mBEEF predicts that SnGe8C (Cm) has a density of states within about 0.4 eV of the Fermi energy of 0.075 states/eV per atom.
DFT (PBEsol) gives Li substituting for Ag in PtAg2Cu3 (Pmmm) (1 in 12) a density of states within about 0.4 eV of the Fermi energy of 0.354 states/eV per atom.
BEEF-vdW gives AgNiZr4 (#124) a density of states within about 0.4 eV of the Fermi energy of 1.293 states/eV per atom.
hybrid DFT (HSE06) gives Al4CuAg2Ir (#156) a density of states within about 0.4 eV of the Fermi energy of 0.209 states/eV per atom.
hybrid DFT (HSE06) gives the (001) facet of Ni3CoFe (#63) (film 3.5 angstroms in thickness) (remark: doubtful: the cells may be in different spin or electronic states, so their differences needn't come from the stated change) a density of states within about 0.2 eV of the Fermi energy of 0.184 states/eV per atom, a spin polarization near the Fermi level of 10.88 % and a highest spin moment of any atom of 3.365 Bohr magnetons.
HSE06+D3(BJ) gives a neutral Ga-on-In antisite (site 1 of 4) in In4Ga4Se7Te (Pm) (32-atom cell) a calculated largest gap near E_F of 1.261 eV and a calculated energy gap between occupied and unoccupied states of 1.261 eV.
hybrid DFT (HSE06) predicts that the (100) facet of GaIn2Te2Se (#107) (film 8.4 angstroms in thickness) (remark: doubtful: it includes the strain energy of another functional's geometry) has a surface energy per unit area of 0.10 J/m².
HSE03 predicts that Al2MoTi (#44) (remark: doubtful: the average over energy may be far from the value at the Fermi level itself, and can even change the other way) has a density of states within about 0.2 eV of the Fermi energy of 0.523 states/eV per atom.
DFT (r2SCAN) predicts that Ga4NP3 (#156) has a calculated energy gap between occupied and unoccupied states of 0.000 eV.
DFT (PBEsol) predicts that Se substituting for Cl in a sheet of OsO2Cl2 (1 in 8) has a density of states within about 0.4 eV of the Fermi energy of 0.573 states/eV per atom, a spin polarization near the Fermi level of 1.48 %, a net spin magnetic moment per cell of 0.973 Bohr magnetons and a highest spin moment of any atom of 0.152 Bohr magnetons.
DFT (PBEsol) gives the (100) facet of CuAgMg (#129) (film 7.6 angstroms in thickness) a density of states within about 0.2 eV of the Fermi energy of 0.362 states/eV per atom.
optB88-vdW predicts that orthorhombic BaSi2 (#62) has a calculated largest gap near E_F of 0.880 eV and a calculated energy gap between occupied and unoccupied states of 0.880 eV. In experiments on it, the band gap is 1.24 eV (diffuse reflectance).
DFT (PBEsol) gives a Ga_{i}⁰ center in Ga2PdPt3Y2 (#156) (32-atom simulation cell) a density of states within about 0.4 eV of the Fermi energy of 0.451 states/eV per atom.
DFT-LDA gives InGd (#166) a calculated band gap of 0.00 eV.
r2SCAN+D3(BJ) predicts that a Hf_{Sn} center (site 2 of 2) in SnS2 (#166) (site fraction 1/12) has a cell length a of 3.661 Å, a c of 53.59 Å, a mean dopant–neighbour distance over the 6 closest atoms of 2.563 Å and a relative variation of the volume per atom of 0.042 %.
DFT (PBEsol) gives Pt substituting for Ge in Cr3Ge (Pm-3n) (1 in 8) a substitution energy E_sub of 0.61 eV.
r2SCAN+D3(BJ) predicts that an As_{P}⁰ center in Ga3PAs2 (#20) (24-atom host supercell, chemical potentials taken from the elemental phases) (remark: doubtful: it includes the strain energy of another functional's geometry) has an E_form of 0.12 eV.
PET-MAD-S 1.6 (machine-learned potential) gives a V_{Se}⁰ center (site 4 of 6) in MoWTaSe6 (#8) (27-atom host supercell, chemical potentials taken from the elemental phases) (remark: doubtful: it includes the strain energy of another functional's geometry) an E_form of 3.11 eV.
MVS gives a H_{i}⁰ center in HgO (#15) (36-atom simulation cell) a calculated largest gap near E_F of 1.446 eV and a calculated energy gap between occupied and unoccupied states of 0.000 eV. As measured, undoped HgO (Pnma) has a band gap of 2.21 eV (300 K).
DFT (PBEsol) gives Na2SrSeS (#12) a D_calc of 3.163 g cm⁻³, an average nearest-neighbor distance of 2.826 Å, a cell length a of 16.61 Å, a length of lattice vector b of 4.494 Å, a c of 7.785 Å and a β (conventional cell) of 117.9 degrees.
rVV10 predicts that a Hg_{Cd} center (site 2 of 2) in ordered Cd0.75Zn0.25S (#115) (site fraction 1/12) (remark: doubtful: it includes the strain energy of another functional's geometry) has a substitution energy E_sub of 1.15 eV.
DFT (r2SCAN) predicts that Al4GaInSb6 (#1) has a cell length a of 4.408 Å, a length of lattice vector b of 7.641 Å and a c of 11.64 Å.
hybrid DFT (HSE06) gives Ag6Pd3Mn2 (#12) a calculated band gap of 0.00 eV.
PET-OMat-S (machine-learned potential) gives the (110) facet of HfCu2Se2Te (#12) (film 3.8 angstroms in thickness) a surface energy per unit area of 0.32 J/m².